{"formula": "Sc2SiTe(10-10)", "sg": "R-3m", "case": "3.4 Å slab", "xc": "r2SCAN+SOC", "remark": "doubtful: it includes the strain energy of another functional's geometry", "γ_surf [J/m^2]": 1.29}
{"formula": "Zr2Sn3S7Se3", "sg": "Cm", "xc": "r2SCAN+D3(BJ)", "hole conductivity effective mass (directional harmonic mean) [m₀]": 0.720}
{"formula": "Hf2RuSi2", "sg": "C2/m", "xc": "DFT (LDA)", "N(E) within ~0.4 eV of E_F [states/eV per atom]": 0.497}
{"formula": "intermetallic Mg2Au3Ag3", "sg": "Immm", "case": "Hg at the Au position (Hg_Au) (14-fold site), 1 of 12 replaced", "xc": "DFT-PBEsol", "ΔE_sub [eV]": 0.36}
{"formula": "BaUSi2O8", "sg": "Cmcm", "case": "neutral O vacancy (site 3 of 5), 24-atom cell", "xc": "DFT-HSE06", "remark": "doubtful: differences from other cells or methods may come from unequal k-meshes, smearings or other settings", "largest on-site spin moment [Bohr magnetons]": 1.313}
{"formula": "ZnSnF6", "sg": "R-3", "case": "Ga substituting for Sn, 1 in 4", "xc": "DFT-r2SCAN", "net magnetic moment of the simulation cell (spin only) [Bohr magnetons]": 1, "largest on-site spin moment [Bohr magnetons]": 0.113}
{"formula": "FePTe(001)", "sg": "P21/c", "case": "5.5 Å slab", "xc": "MACE-MPA-0 (machine-learned potential)", "γ_surf [J/m^2]": 0.52}
{"formula": "intermetallic TaIrCo6", "sg": "P4/mmm", "case": "neutral Co vacancy (V_Co) (next to 8 Co and 4 Ir), 32-atom supercell, elemental reference states", "xc": "DFT-r2SCAN", "formation energy [eV]": 1.70}
{"formula": "In2Ga5P4As3", "sg": "Cm", "case": "neutral P vacancy (site 3 of 4), 28-atom cell, from the pure elements", "xc": "DFT (LDA)", "remark": "doubtful: it includes the strain energy of another functional's geometry", "formation energy [eV]": 3.56}
{"formula": "SrMo6S8", "sg": "R-3", "xc": "DFT-r2SCAN", "remark": "doubtful: the cell's symmetry or starting geometry may have kept it from a lower structure", "cell volume per atom [Å^3/atom]": 19.3, "experimental value": "volume = 18.84 Å³/atom (diffraction)"}
{"formula": "L12 Fe3Ga", "xc": "DFT (LDA)", "calculated energy gap [eV]": 0.00}
{"formula": "intermetallic Ga5Al7", "sg": "C2/m", "xc": "MACE-MPA-0 (machine-learned potential)", "cell volume per atom [Å^3/atom]": 17.2}
{"formula": "HfRuSi (hafnium ruthenium silicide)", "sg": "Pnma", "case": "(010) face, 6.1 Å slab", "xc": "vdW-DF-cx", "work function Φ [eV]": 4.56}
{"formula": "NaO4I(001)", "sg": "C2/c", "case": "8.8 Å slab", "xc": "DFT-r2SCAN", "mean NN distance [Å]": 1.887, "film thickness measured between the outermost atomic centers [Å]": 7.916, "minimum nearest-neighbour distance [Å]": 1.770}
{"formula": "TiMoC (titanium molybdenum carbide)", "sg": "R3m", "case": "S at the C position (S_C) (site 2 of 2), 1 of 8 replaced", "xc": "DFT-r2SCAN", "unit-cell parameter a [Å]": 6.034, "cell parameter along the c axis [Å]": 14.91, "average distance from the dopant site to its 6 nearest neighbors [Å]": 2.312, "volume change per atom [%]": 3.238}
{"formula": "CsLaTe2 (cesium lanthanum telluride)", "sg": "R-3m", "case": "S at the Te position (S_Te), 1 of 14 replaced", "xc": "DD-r2SCANH", "calculated maximum gap around the Fermi energy [eV]": 2.995, "calculated ε(lowest unoccupied) − ε(highest occupied) [eV]": 2.995}
{"formula": "Mg2IrInO6 (magnesium iridium indium oxide)", "sg": "R3", "case": "Fe at the Ir position (Fe_Ir), 1 of 4 replaced", "xc": "DFT-HSE06", "remark": "not the ground state", "calculated maximum gap around the Fermi energy [eV]": 1.044, "calculated ε(lowest unoccupied) − ε(highest occupied) [eV]": 1.044, "net magnetic moment of the simulation cell (spin only) [Bohr magnetons]": 9, "largest on-site spin moment [Bohr magnetons]": 2.978}
{"formula": "intermetallic LaNi2In", "sg": "Pmma", "case": "Mg at the In position (Mg_In), 1 of 8 replaced", "xc": "DFT-PBEsol", "N(E) within ~0.4 eV of E_F [states/eV per atom]": 0.671}
{"formula": "ordered Cs2S0.5Se0.5", "sg": "R-3m", "xc": "PBEsol+SOC", "calculated maximum gap around the Fermi energy [eV]": 1.792, "calculated ε(lowest unoccupied) − ε(highest occupied) [eV]": 1.792}
{"formula": "Rb2CoF6 (rubidium cobalt fluoride)", "sg": "Fm-3m", "xc": "DFT-PBEsol", "remark": "doubtful", "cell volume per atom [Å^3/atom]": 16.4, "experimental value": "volume = 16.82 Å³/atom (diffraction)"}
{"formula": "Mn8N (manganese nitride)", "sg": "Fm-3m", "case": "(111) face, 12.4 Å slab", "xc": "PBEsol+DMFT", "maximum PM-phase persistent d-shell moment [Bohr magnetons]": 2.936, "instantaneous d-shell moment (maximum over sites) [Bohr magnetons]": 3.300}
{"formula": "intermetallic TaIr(100)", "sg": "I41/amd", "case": "9.7 Å slab", "xc": "DFT-PBEsol", "work function Φ [eV]": 4.61}
{"formula": "intermetallic VW7Mo4Pd4", "sg": "I4mm", "xc": "DFT-PBEsol", "Hill-averaged shear modulus G_H [GPa]": 99.27, "Young's modulus (Voigt–Reuss–Hill average) [GPa]": 266.3, "enthalpy of mixing ΔH_mix from the P4/nmm end members V2MoPd and W2MoPd [meV/atom]": 3.214, "Poisson's ratio (Voigt–Reuss–Hill average)": 0.342, "longitudinal sound velocity v_l (polycrystalline) [km/s]": 5.291, "v_t (polycrystal) [km/s]": 2.596}
{"formula": "intermetallic VPdAu(100)", "sg": "I4mm", "case": "11.0 Å slab", "xc": "DFT-HSE06", "N(E) within ~0.2 eV of E_F [states/eV per atom]": 0.609}
{"formula": "ordered Ba0.75Ca0.25F2", "sg": "I4/mmm", "case": "neutral F vacancy (V_F), supercell size: 24 atoms", "xc": "DFT-PBEsol", "remark": "doubtful: it relaxed to a cell whose proportions differ from the given one's by over 8%", "net magnetic moment of the simulation cell (spin only) [Bohr magnetons]": 1, "largest on-site spin moment [Bohr magnetons]": 0.028}
{"formula": "intermetallic CaIrSn3", "sg": "I4mm", "case": "neutral Sn self-interstitial (Sn_i), 25-atom supercell, elemental reference states", "xc": "DFT-PBEsol", "formation energy [eV]": 0.79}
{"formula": "PtCuAl4", "sg": "C2/m", "case": "(001) surface, 7.0 Å film", "xc": "DFT-PBEsol", "work function Φ [eV]": 4.53}
{"formula": "intermetallic Fe2Pt5Ni5", "sg": "C2/m", "case": "neutral Pt vacancy (V_Pt) (next to 2 Fe, 7 Ni and 3 Pt), 36-atom supercell, elemental reference states", "xc": "DFT-r2SCAN", "formation energy [eV]": 1.94}
{"formula": "MgSc6HfO12", "sg": "C2", "case": "neutral Hf-on-Sc antisite (site 2 of 4), 40-atom cell", "xc": "DD-RSH-CAM", "calculated maximum gap around the Fermi energy [eV]": 4.511, "calculated ε(lowest unoccupied) − ε(highest occupied) [eV]": 2.063, "net magnetic moment of the simulation cell (spin only) [Bohr magnetons]": 1, "largest on-site spin moment [Bohr magnetons]": 0.208}
{"formula": "BaZnP2O7", "sg": "P-1", "case": "Ga at the Zn position (Ga_Zn), 1 of 4 replaced", "xc": "DFT-HSE06", "ΔE_sub [eV]": 1.73}
{"formula": "HfWSi (hafnium tungsten silicide)", "sg": "Pnma", "case": "Cr at the W position (Cr_W), 1 of 8 replaced", "xc": "DFT-r2SCAN", "N(E) within ~0.4 eV of E_F [states/eV per atom]": 0.395}
{"formula": "Na3Ca2TaO6", "sg": "Fddd", "xc": "PET-MAD-S 1.6 (machine-learned potential)", "cell volume per atom [Å^3/atom]": 12.7, "experimental value": "volume = 12.81 Å³/atom (298 K, diffraction)"}